Simulation summary

GGA-PBEsol run on cubic TaOsSb in F4̄3m finished: atomic volume = 19.5 Å3/atom
GGA-PBEsol run on NaSr3Sb2H in Immm finished: atomic volume = 28.7 Å3/atom
MACE-MPA-0 (machine-learned potential) run on hexagonal CoNiCu₂ in P6̄m2 finished: atomic volume = 11.4 Å3/atom
EAM (force field) run on L12 FeNi₃ in Pm3̄m finished: atomic volume = 10.4 Å3/atom [lab value: volume = 11.14 Å³/atom (diffraction)]
r²SCAN run on triclinic Ta₂NbB₄ in P1 finished: atomic volume = 10.4 Å3/atom
SevenNet-l3i5 (machine-learned potential) run on Sc2Fe4SiGeC2 in Amm2 finished: atomic volume = 12.6 Å3/atom
MACE-MPA-0 (machine-learned potential) run on cubic InNiBi in F4̄3m finished: atomic volume = 22.5 Å3/atom
GGA-PBEsol run on orthorhombic CoRuPt₂Ni₃ in Imm2 finished: atomic volume = 12.3 Å3/atom
GGA-PBEsol run on hexagonal Ti₆CoSe₂ in P6̄2m finished: atomic volume = 15.0 Å3/atom
MACE-MPA-0 (machine-learned potential) run on Mn2CoRh5Al8 in I4/mmm finished: atomic volume = 13.2 Å3/atom
r²SCAN run on hexagonal CaMgAl in P6̄2m finished: atomic volume = 25.7 Å3/atom
HSE run on triclinic Mg₄ZnSTeSe₃ in P1 finished: atomic volume = 26.1 Å3/atom
MACE-MPA-0+D3(BJ) (machine-learned potential) run on AgZnAsO4 in I-4 finished: atomic volume = 15.0 Å3/atom
PET-OMAD-S (machine-learned potential) run on SrPt2As2 in P21/c finished: atomic volume = 19.6 Å3/atom
GGA-PBEsol run on trigonal RbCrSe₂ in P3̄m1 finished: atomic volume = 24.0 Å3/atom
PET-OMat-S (machine-learned potential) run on tetragonal ScMnRuSi₂ in I4̄m2 finished: atomic volume = 15.4 Å3/atom
r²SCAN run on orthorhombic silver(I) selenide in Pnma finished: atomic volume = 20.4 Å3/atom [lab value: Ag2Se (P212121): volume = 19.86 Å³/atom (290 K, diffraction)]
HSE run on CdZn4O5 in I-4 finished: atomic volume = 12.7 Å3/atom
GGA-PBEsol run on BaRhIrSn2 in P4/nmm finished: atomic volume = 22.7 Å3/atom
r²SCAN run on V8Ga2PbSi in I4/mmm finished: atomic volume = 14.2 Å3/atom
MACE-MPA-0 (machine-learned potential) run on TaPbSeS in C2/m finished: atomic volume = 23.6 Å3/atom
SevenNet-0 (machine-learned potential) run on Fe3CoSn4 in Im-3m (remark: not the ground state) finished: atomic volume = 15.3 Å3/atom
GGA-PBEsol run on ScV2B6 in P6/mmm finished: atomic volume = 8.3 Å3/atom
MACE-MPA-0 (machine-learned potential) run on tetragonal CsRbCd₂As₂ in P4mm finished: atomic volume = 33.0 Å3/atom